Formula  Symmetry  System  Functional  Remark  Result  experiment
ordered NaMnAs₀.₅Sb₀.₅  P4mm, No. 99  -  PBEsol  not the ground state  unit cell dimension a 3.918 Å; unit cell dimension c 7.550 Å  -
TiSi₃O₈  C2/m, No. 12  -  PBE  -  unit cell dimension a 8.640 Å; lattice parameter b 5.555 Å; unit cell dimension c 4.343 Å  -
Hf₅Ga₃  P6₃/mcm, No. 193  -  PBE  -  unit cell dimension a 8.023 Å; unit cell dimension c 5.711 Å  a = 7.962, c = 5.677 Å (diffraction)
Ta2CuS4  P3m1  Br substituting for S (site 3 of 4), 1 in 16  PBE+D3(BJ)  -  unit cell dimension a 3.326 Å; unit cell dimension c 12.65 Å; average bond length at the dopant site (3 nearest neighbors) 2.643 Å; relative change in volume per atom 0.869 %  -